{"formula": "Hf3Ge2", "sg": "No. 127", "case": "with r2SCAN cell and atomic positions", "xc": "RPA", "energy of formation [eV/atom]": -0.70}
{"formula": "D03 Fe3Ga", "sg": "Fm-3m", "xc": "revTPSS", "energy of formation [eV/atom]": -0.12}
{"formula": "rock-salt titanium carbide", "measured": "formation enthalpy -183.8 kJ/mol (NaCl type)", "xc": "vdW-DF3-opt2", "energy of formation [eV/atom]": -0.94}
{"formula": "T1-pentamolybdenum trisilicide", "measured": "formation enthalpy -66 kcal/mol (298 K)", "xc": "PBE+D3", "energy of formation [eV/atom]": -0.48}
{"formula": "alpha-quartz germania", "measured": "formation enthalpy -550 kJ/mol (298 K, thermochemical tables)", "xc": "PBE0", "energy of formation [eV/atom]": -1.69}
{"formula": "TiB", "sg": "Pnma", "measured": "formation enthalpy -160.25 kJ/mol (298 K)", "xc": "LAK", "energy of formation [eV/atom]": -0.87}
{"formula": "L12 Pd3Fe", "measured": "formation enthalpy -63.99 kJ/mol (high-temperature direct synthesis calorimetry)", "xc": "DFT-PBE", "energy of formation [eV/atom]": -0.10}
{"formula": "gamma-CuI", "sg": "F-43m", "measured": "formation enthalpy -16.4 kcal/mol (298 K)", "xc": "revTPSS", "energy of formation [eV/atom]": 0.04}
{"formula": "C15 Co2Zr", "sg": "No. 227", "measured": "formation enthalpy -107 kJ/mol (298 K, direct synthesis calorimetry)", "xc": "optB88-vdW", "energy of formation [eV/atom]": -0.35}
{"formula": "orthorhombic perovskite lanthanum gallate", "xc": "rev-vdW-DF2", "energy of formation [eV/atom]": -2.85}
{"formula": "KNbO3", "sg": "Pm-3m", "measured": "KNbO3 (orthorhombic perovskite, Amm2): formation enthalpy -1336 kJ/mol (powder, 298 K, oxide melt solution calorimetry with thermochemical cycle)", "xc": "DFT-HSE06", "energy of formation [eV/atom]": -2.58}
{"formula": "Sn2BaS5", "sg": "No. 56", "xc": "r²SCAN+D3", "energy of formation [eV/atom]": -1.05}
{"formula": "orthorhombic antimony triselenide", "measured": "formation enthalpy -127.7 kJ/mol (298 K)", "xc": "HSEsol", "energy of formation [eV/atom]": -0.28}
{"formula": "B2 RhGa", "sg": "Pm-3m", "measured": "formation enthalpy -146 kJ/mol (give or take 0.024, by direct synthesis calorimetry)", "xc": "DFT-HSE06", "energy of formation [eV/atom]": -0.93}
{"formula": "GdN", "sg": "Fm-3m", "measured": "formation enthalpy -331 kJ/mol, or -1.72 eV/atom (rock salt)", "xc": "r²SCAN+D4", "energy of formation [eV/atom]": -1.86}
{"formula": "K3Cr2P3S12", "sg": "P21/c", "xc": "HSE06+D3", "remark": "it relaxed far from the starting structure", "energy of formation [eV/atom]": -0.89}
{"formula": "marcasite-type FeSe2", "sg": "Pnnm", "measured": "formation enthalpy -109 kJ/mol, or -0.376 eV per atom (give or take 0.052, at 298 K)", "xc": "r²SCAN+D3", "energy of formation [eV/atom]": -0.35}
{"formula": "CsTmZnTe3", "sg": "Cmcm", "xc": "DFT (LDA)", "energy of formation [eV/atom]": -1.08}
{"formula": "trigonal magnesium antimonide", "measured": "formation enthalpy -68.1 kcal/mol", "xc": "PET-OMATPES (a learned potential that was trained on r²SCAN), at its own relaxed structure and not DFT's", "energy of formation [eV/atom]": -0.48}
{"formula": "rock-salt magnesium sulfide", "sg": "No. 225", "measured": "formation enthalpy -346 kJ/mol (298.15 K)", "xc": "LAK", "energy of formation [eV/atom]": -1.62}
{"formula": "potassium peroxide (K2O2)", "sg": "No. 64", "measured": "formation enthalpy -494.1 kJ/mol, or -1.28 eV/atom (298.15 K)", "xc": "revPBE", "energy of formation [eV/atom]": -0.93}
{"formula": "Sr2Si5N8", "sg": "Pmn21", "xc": "BEEF-vdW", "energy of formation [eV/atom]": -1.15}
{"formula": "tetragonal Pb2CsBr5", "sg": "No. 140", "xc": "rVV10", "energy of formation [eV/atom]": -1.20}
{"formula": "palladium iodate (Pd(IO3)2)", "sg": "No. 61", "xc": "rev-vdW-DF2", "energy of formation [eV/atom]": -0.37}
{"formula": "calomel (mercury(I) chloride)", "measured": "formation enthalpy -265.22 kJ/mol for Hg2Cl2 (298 K)", "xc": "r²SCAN-L", "energy of formation [eV/atom]": -0.67}
{"formula": "antifluorite magnesium stannide", "measured": "formation enthalpy -76.57 kJ/mol", "xc": "DFT-r2SCAN", "energy of formation [eV/atom]": -0.26}
{"formula": "titanium nitride (TiN)", "measured": "formation enthalpy -338 kJ/mol (cubic, 298 K)", "xc": "vdW-DF-cx", "energy of formation [eV/atom]": -1.97}
{"formula": "barium chromate(V) (Ba3Cr2O8)", "sg": "No. 166", "xc": "r²SCANh", "energy of formation [eV/atom]": -2.67}
{"formula": "Zn2MoO7Te", "sg": "No. 4", "xc": "vdW-DF3-opt2", "energy of formation [eV/atom]": -1.68}
{"formula": "tetragonal strontium carbide", "sg": "No. 139", "measured": "formation enthalpy -18 kcal/mol (298 K)", "xc": "PET-MAD (a learned potential that was trained on r²SCAN), at its own relaxed structure and not DFT's", "energy of formation [eV/atom]": -0.14}
{"formula": "tin selenohypodiphosphate (Sn2P2Se6)", "sg": "No. 14", "xc": "DFT-PBE", "energy of formation [eV/atom]": -0.26}
{"formula": "quartz-type gallium arsenate", "measured": "formation enthalpy -240.6 kcal/mol (298 K)", "xc": "revPBE", "energy of formation [eV/atom]": -1.35}